{"compound": "InNbWN4", "space_group": "P3m1, trigonal", "method": "r2SCAN", "maximum atomic magnetic moment μ_max [Bohr magnetons]": 0.08, "magnetic polarization J [T]": 0.01, "unsigned degree of spin polarisation at EF [%]": 56, "energy advantage of parallel spin alignment over the best alternative arrangement [meV per magnetic atom]": 6}
{"compound": "InCr2W2O3F9", "space_group": "R32", "method": "r2SCANh", "maximum atomic magnetic moment μ_max [Bohr magnetons]": 2.35, "magnetic polarization J [T]": 0.00, "energy advantage of parallel spin alignment over the best alternative arrangement [meV per magnetic atom]": -43}
{"compound": "monoclinic perovskite BiMnO3", "space_group": "C2/c, monoclinic", "observed": "saturation moment per atom 0.72 μB (monoclinic perovskite); BiMnO3 (monoclinic perovskite, C2): ordered moment 3.2 μB (for Mn, 20 K, neutron powder diffraction)", "method": "r2SCAN+U", "maximum atomic magnetic moment μ_max [Bohr magnetons]": 4.01, "magnetic polarization J [T]": 0.76, "energy advantage of parallel spin alignment over the best alternative arrangement [meV per magnetic atom]": 19}
{"compound": "cubic Laves phase AmFe2", "observed": "ordered moment 1.7 μB (polycrystal, for Fe, polarized neutron diffraction), saturation moment per atom 1.043 μB (polycrystal, 4.2 K, Faraday magnetization up to 80 kOe)", "method": "r2SCAN", "maximum atomic magnetic moment μ_max [Bohr magnetons]": 6.51, "magnetic polarization J [T]": 0.52, "unsigned degree of spin polarisation at EF [%]": 88, "energy advantage of parallel spin alignment over the best alternative arrangement [meV per magnetic atom]": -279}
{"compound": "Co2Pt8Be7Ga3", "space_group": "Pmmm, orthorhombic", "method": "r2SCAN", "remark": "the magnetic order is undecided", "maximum atomic magnetic moment μ_max [Bohr magnetons]": 0.18, "magnetic polarization J [T]": 0.00, "unsigned degree of spin polarisation at EF [%]": 0.00, "energy advantage of parallel spin alignment over the best alternative arrangement [meV per magnetic atom]": -1}
{"compound": "hexagonal FeInO3", "space_group": "P6_3/mmc, hexagonal", "method": "r2SCAN", "maximum atomic magnetic moment μ_max [Bohr magnetons]": 3.68, "magnetic polarization J [T]": 0.00, "energy advantage of parallel spin alignment over the best alternative arrangement [meV per magnetic atom]": -272}
{"compound": "Li13Co8Ni8H15", "space_group": "I4/mmm, tetragonal", "method": "r2SCAN", "remark": "the magnetic order is undecided", "maximum atomic magnetic moment μ_max [Bohr magnetons]": 2.06, "magnetic polarization J [T]": 0.61, "unsigned degree of spin polarisation at EF [%]": 66, "energy advantage of parallel spin alignment over the best alternative arrangement [meV per magnetic atom]": 0.0}
{"compound": "Sc2GaTiO5", "space_group": "Cm", "method": "r2SCAN+U", "remark": "the magnetic order is undecided", "maximum atomic magnetic moment μ_max [Bohr magnetons]": 0.31, "magnetic polarization J [T]": 0.01, "unsigned degree of spin polarisation at EF [%]": 41}
{"compound": "NbCr2P2", "space_group": "P-3, trigonal", "method": "r2SCAN", "maximum atomic magnetic moment μ_max [Bohr magnetons]": 2.59, "magnetic polarization J [T]": 0.00, "unsigned degree of spin polarisation at EF [%]": 0.00}
{"compound": "Mn2CoZn", "space_group": "Pm-3m, cubic", "method": "r2SCAN", "maximum atomic magnetic moment μ_max [Bohr magnetons]": 3.51, "magnetic polarization J [T]": 1.93, "unsigned degree of spin polarisation at EF [%]": 11, "energy advantage of parallel spin alignment over the best alternative arrangement [meV per magnetic atom]": 124}
{"compound": "Ca7La2SmLuO9", "space_group": "Cmmm, orthorhombic", "method": "r2SCAN0", "remark": "4f moments left out", "maximum atomic magnetic moment μ_max [Bohr magnetons]": 0.21, "magnetic polarization J [T]": 0.07}
{"compound": "MnGeS3", "space_group": "C2221", "method": "r2SCAN", "maximum atomic magnetic moment μ_max [Bohr magnetons]": 4.13, "magnetic polarization J [T]": 0.00, "energy advantage of parallel spin alignment over the best alternative arrangement [meV per magnetic atom]": -96}
{"compound": "VTeF", "space_group": "R-3m, rhombohedral", "method": "r2SCAN+rVV10", "maximum atomic magnetic moment μ_max [Bohr magnetons]": 2.26, "magnetic polarization J [T]": 0.00, "unsigned degree of spin polarisation at EF [%]": 0.00, "energy advantage of parallel spin alignment over the best alternative arrangement [meV per magnetic atom]": -39}
{"compound": "Ba2Hg6Sc3CrOs4O24", "space_group": "R-3", "method": "r2SCAN+rVV10", "maximum atomic magnetic moment μ_max [Bohr magnetons]": 2.42, "magnetic polarization J [T]": 0.07, "energy advantage of parallel spin alignment over the best alternative arrangement [meV per magnetic atom]": -110}
{"compound": "AlV(BO3)2", "space_group": "R-3, rhombohedral", "method": "r2SCAN+U", "remark": "the magnetic order is undecided", "maximum atomic magnetic moment μ_max [Bohr magnetons]": 1.60, "magnetic polarization J [T]": 0.28, "energy advantage of parallel spin alignment over the best alternative arrangement [meV per magnetic atom]": 0.0}
{"compound": "FeIr", "space_group": "P-6m2, hexagonal", "method": "r2SCAN", "maximum atomic magnetic moment μ_max [Bohr magnetons]": 2.97, "magnetic polarization J [T]": 0.00, "unsigned degree of spin polarisation at EF [%]": 0.00, "energy advantage of parallel spin alignment over the best alternative arrangement [meV per magnetic atom]": -216}
{"compound": "Nd4CuMn3P3O4Te", "space_group": "P4/nmm, tetragonal", "method": "r2SCAN", "remark": "4f moments left out", "maximum atomic magnetic moment μ_max [Bohr magnetons]": 3.69, "magnetic polarization J [T]": 0.00, "energy advantage of parallel spin alignment over the best alternative arrangement [meV per magnetic atom]": -505}
{"compound": "SrLaMnRhO6", "space_group": "R3, rhombohedral", "method": "r2SCAN+U", "maximum atomic magnetic moment μ_max [Bohr magnetons]": 2.75, "magnetic polarization J [T]": 0.30, "energy advantage of parallel spin alignment over the best alternative arrangement [meV per magnetic atom]": 17}
{"compound": "CsBi5Fe6O17", "space_group": "C2, monoclinic", "method": "r2SCAN+rVV10", "maximum atomic magnetic moment μ_max [Bohr magnetons]": 3.58, "magnetic polarization J [T]": 0.00, "energy advantage of parallel spin alignment over the best alternative arrangement [meV per magnetic atom]": -325}
{"compound": "MoOBr2", "space_group": "C2/c, monoclinic", "method": "HSE06+D3", "maximum atomic magnetic moment μ_max [Bohr magnetons]": 1.29, "magnetic polarization J [T]": 0.00}
{"compound": "Sr3PtN2S2", "space_group": "P4/mmm, tetragonal", "method": "r2SCAN", "maximum atomic magnetic moment μ_max [Bohr magnetons]": 0.31, "magnetic polarization J [T]": 0.00, "energy advantage of parallel spin alignment over the best alternative arrangement [meV per magnetic atom]": -40}
{"compound": "lanthanum orthoferrite (LaFeO3)", "observed": "ordered moment 4 μB (for Fe, 290 K, neutron powder diffraction), saturation magnetisation 0.00829 T (orthoferrite (perovskite), 298 K, weak net moment of canted antiferromagnet)", "method": "r2SCAN+U", "maximum atomic magnetic moment μ_max [Bohr magnetons]": 3.93, "magnetic polarization J [T]": 0.00, "energy advantage of parallel spin alignment over the best alternative arrangement [meV per magnetic atom]": -239}
{"compound": "CoInIrS4", "space_group": "P21/m", "method": "r2SCAN+rVV10", "maximum atomic magnetic moment μ_max [Bohr magnetons]": 2.18, "magnetic polarization J [T]": 0.00, "energy advantage of parallel spin alignment over the best alternative arrangement [meV per magnetic atom]": -109}
{"compound": "Tb3Cr3Te4", "space_group": "P4mm, tetragonal", "method": "r2SCAN", "remark": "4f moments left out; the magnetic order is undecided", "maximum atomic magnetic moment μ_max [Bohr magnetons]": 4.02, "magnetic polarization J [T]": 0.20, "unsigned degree of spin polarisation at EF [%]": 11, "energy advantage of parallel spin alignment over the best alternative arrangement [meV per magnetic atom]": -243}